[GGA-PBE] PbGeTi2O6 [I4mm], -2% biaxial strain in the (001) plane (remark: doubtful): conduction-band effective mass = 1.35 m_0
[r²SCAN] CaMoO6Pb2 [No. 225]: calculated minimum direct energy gap = 2.112 eV
[PET-OMat-S (machine-learned potential)] MgTe [No. 225]: polycrystalline longitudinal elastic wave velocity vl = 4.324 km/s, vt (polycrystal) = 2.591 km/s, θD from the mean sound velocity = 285.8 K
[GGA-PBEsol] ZrTi3Si3Ge [Pm]: cell volume per atom = 15.5 A^3/atom
[DFT-LDA] AlB6N7 [Fmm2] (remark: doubtful: it includes the strain energy of another functional's geometry): E_form = -1.42 eV/atom
[SevenNet-l3i5+D3(BJ) (machine-learned potential)] InTe [No. 160]: cell volume per atom = 34.9 A^3/atom; vs measured: InTe (Fm-3m): volume = 29.22 Å³/atom (diffraction)
[revTPSS] InZn3 [No. 25]: calculated E_gap = 0.00 eV
[GGA-PBEsol] Fe2GaO4 [Imma]: total magnetic moment per atom = 0.08 μ_B/atom; vs measured: Fe2GaO4 (spinel, Fd-3m): saturation moment per atom = 0.667 μB (slowly cooled)
[GGA-PBE] H2ScTa [No. 47]: density of states within about 0.2 eV of the Fermi energy = 0.381 states/eV per atom
[HSE06@PBE] F3HgRb [No. 221], (001) plane strained biaxially by +2%: calculated E_gap = 2.42 eV
[SevenNet-0+D3(BJ) (machine-learned potential)] C7GeSi6 [No. 160]: K0 = 217 GPa
[HSE06@PBE] O3Pb2Zn [No. 99]: calculated E_gap = 2.51 eV
[PBEsol0] cubic O3SrTi, shear strain of +2.25% between the [110] and [001] directions: calculated minimum direct energy gap = 4.251 eV; vs measured: unstrained O3SrTi (cubic perovskite, Pm-3m): smallest direct gap = 3.75 eV
[PET-OMat-S (machine-learned potential)] YScIn2N4 [Pmm2]: lowest zone-centre optic mode frequency (negative when imaginary) = 93.69 cm-1
[MACE-MPA-0 (machine-learned potential)] Ti3VO8 [Cm], -1.5% biaxial strain in the (001) plane: energy relative to the unstrained structure = 4.492 meV/atom, direction-averaged in-plane stress σip (positive for tension) = -3.910 GPa
[GGA-PBEsol] GdBi [Fm-3m], -0.8% biaxial strain in the (111) plane: total magnetic moment per atom = 3.49 μ_B/atom
[MACE-MPA-0 (machine-learned potential)] ZrIr4Zn [F-43m]: cell volume per atom = 16.4 A^3/atom
[GGA-PBEsol] CuF6Hf [No. 2], shear strain of +4.5% between the [100] and [010] directions (remark: doubtful): shear stress = 1.496 GPa
[DFT-LDA] H2Li2OS [No. 6]: E_form = -1.34 eV/atom
[GGA-PBEsol] BaSrTi2O6 [Fm-3m], +2.4% biaxial strain in the (001) plane: cell volume per atom = 12.6 A^3/atom
[GGA-PBEsol] CoFePt2 [No. 65], shear strain of +3% between the [001] and [010] directions: density of states within about 0.4 eV of the Fermi energy = 0.992 states/eV per atom, DOS spin polarization near EF = -46.96 %, largest single-site spin moment (m_max) = 2.955 μB, energy relative to the unstrained structure = 5.139 meV/atom, shear stress = 4.163 GPa
[GGA-PBE] AsFeMn [No. 189], (10-10) plane strained biaxially by +3%: cell length c = 3.442 angstrom, mass per unit volume = 7.596 g/cm3, mean distance to the closest neighbouring atom = 2.438 angstrom, shortest As–neighbor distance in the first coordination shell = 2.373 angstrom, longest As–X distance (X = first-shell neighbor) = 2.629 angstrom, out-of-plane strain ε⊥ for the (10-10) orientation = -2.722 %; vs measured: unstrained AsFeMn (P-62m): a = 6.263, c = 3.544 Å (diffraction)
[GGA-PBEsol] L12 NbRu3 [Pm-3m], -2.4% biaxial strain in the (001) plane: density of states within about 0.2 eV of the Fermi energy = 1.086 states/eV per atom, mean Fermi velocity ⟨vF⟩ = 4.855 10⁵ m/s, energy relative to the unstrained structure = 22.07 meV/atom, direction-averaged in-plane stress σip (positive for tension) = -10.42 GPa
[GGA-PBE] Ca2Ni7P3Zn [No. 119]: E_form = -0.64 eV/atom
[PET-OMAD-S (machine-learned potential)] CuHf2Si4Zn [No. 115]: C44 = 103.8 GPa
[r²SCAN] S2Sn [No. 227], ε = +2% along [110], all other strain components zero (remark: without LO-TO splitting): highest Γ-point phonon frequency = 318 cm-1; vs measured: unstrained S2Sn (P-3m1): highest zone-centre phonon = 339 cm⁻¹ (single crystal, room-temperature far-infrared reflectivity)
[PET-OMat-S (machine-learned potential)] Co2Nb [No. 227], +1% biaxial (111) strain at constant perpendicular cell length: energy relative to the unstrained structure = 3.616 meV/atom, direction-averaged in-plane stress σip (positive for tension) = 4.417 GPa
[DFT-LDA] CNNbZr [No. 123]: density of states within about 0.2 eV of the Fermi energy = 0.360 states/eV per atom, mean Fermi velocity ⟨vF⟩ = 7.845 10⁵ m/s
[PW91] AlGaIn2O6 [No. 187], (0001) plane strained biaxially by +3.6%: calculated E_gap = 1.60 eV
[GLLB-SC] SSeTeZn3 [No. 156], (0001) plane strained biaxially by -0.75%: hole effective mass mh* harmonically averaged over directions = 0.267 m_0
[GGA-PBE] C5Nb6 [No. 12], using the Mo6C5 cell parameters: density of states within about 0.4 eV of the Fermi energy = 0.324 states/eV per atom
[r²SCAN] O3PdSr2 [No. 71], (100) plane strained biaxially by -1.5%: cell volume per atom = 14.9 A^3/atom; vs measured: unstrained O3PdSr2 (Immm): volume = 15.10 Å³/atom (diffraction)